[TPSS] rhombohedral As2 Ba1 Ni2 O8 in No. 148, with the lattice vectors of BaNi2P2O8: hole effective mass m_h* harmonically averaged over directions = 4.426 m₀, max. atomic spin moment m_s = 1.569 Bohr magnetons; vs lab value: unstrained As2 Ba1 Ni2 O8 (R-3): ordered moment = 2 μB (for Ni, 4.2 K, neutron diffraction)